First-principles data

r2SCAN+rVV10 predicts that a substitutional N impurity at the S site in rhombohedral Cs4SSe (R-3m, rhombohedral) (1 in 4) has a calculated largest energy gap near the Fermi level of 1.042 eV and a calculated energy separation between the highest filled and lowest empty states of 1.042 eV.
PBEsol+SOC gives hexagonal Co3Pd (P63/mmc, hexagonal) a net magnetic moment μ of 1.4 μB per atom.
DFT-HSE06 predicts that a (100)-oriented tetragonal In2Ga3P5 surface (I-4m2, tetragonal) (7.9 Å film) has an ionization energy of 5.6 eV.
MS0 predicts that Zr2TiN3 (P-62c) has a mean atomic volume of 12 Å3/atom.
DFT-HSE06 gives Zr2O (Pnnm) a bulk modulus K of 172 GPa.
HSEsol predicts that a substitutional Mg impurity at the Nb site (site 2 of 2) in orthorhombic NbIr (Pmma, orthorhombic) (1 in 12) (remark: doubtful: this method may have relaxed the cell to another structure than the given one) has a density of states within about 0.4 eV of the Fermi energy of 0.414 states/eV per atom.
r2SCANh predicts that Au substituting for Ag in NaAg3S2 (Fd-3m) (1 in 12) has a calculated largest energy gap near the Fermi level of 1.893 eV and a calculated energy separation between the highest filled and lowest empty states of 1.893 eV.
DFT-HSE06 gives PdAu2Sn2Sb2 (C2/m) (remark: doubtful: it includes the strain energy of another functional's geometry) a formation energy per atom of -0.2 eV/atom.
PBEsol+SOC predicts that the (111) surface of L12 MnPd3 (Pm-3m) (4.4 Å film) (remark: doubtful) has a density of states within about 0.2 eV of the Fermi energy of 0.888 states/eV per atom.
r2SCAN+SOC predicts that the (110) surface of Rh4PtGa5 (P4/mmm) (8.3 Å film) has an electron work function of 4.8 eV.
SevenNet-l3i5 (machine-learned potential) predicts that Ge substituting for C in Ti3SiCN (P-3m1) (1 in 8) has a substitution energy of 2.8 eV.
DFT-r2SCAN gives a substitutional Al impurity at the Ti site in hexagonal TiS (P-6m2, hexagonal) (1 in 18) an a-axis lattice constant of 3.265 Å, a c of 3.220 Å, a ⟨dNN⟩ (dopant site, 6-fold coordination) of 2.493 Å and a relative change in mean atomic volume of 0.230 %.
DFT-HSE06 gives a neutral Sn antisite on the Pd site (12-fold site) in tetragonal Pd5SnGe (P4/mmm, tetragonal) (28-atom cell) a density of states within about 0.4 eV of the Fermi energy of 0.255 states/eV per atom.
r2SCAN+SOC predicts that a substitutional W impurity at the Ti site in tetragonal MgTiPt6 (P4/mmm, tetragonal) (1 in 4) has a substitution energy of 2.5 eV.
DFT-r2SCAN gives the (100) surface of LaCoNiP2 (I-4m2) (5.7 Å film) a mean nearest-neighbor separation of 2.314 Å, a film thickness measured between the outermost atomic centers of 4.296 Å and a minimum nearest-neighbour distance of 2.099 Å.
vdW-DF predicts that orthorhombic PbO (Pnma, orthorhombic) has a mean atomic volume of 22 Å3/atom. Experimentally, PbO (P4/nmm) has a volume of 19.65 Å³/atom (30 K, diffraction).